Computed values

GaN / r2SCAN+D3 / lattice constant a: 3.174 Å / lattice constant c: 5.168 Å; vs experiment: a = 3.19, c = 5.189 Å (wurtzite, 298 K)
ZnCu2GeSe4 in I-4 / HSE06+D3 / lattice constant a: 5.549 Å / lattice constant c: 10.969 Å; vs experiment: a = 5.61 Å (X-ray diffraction)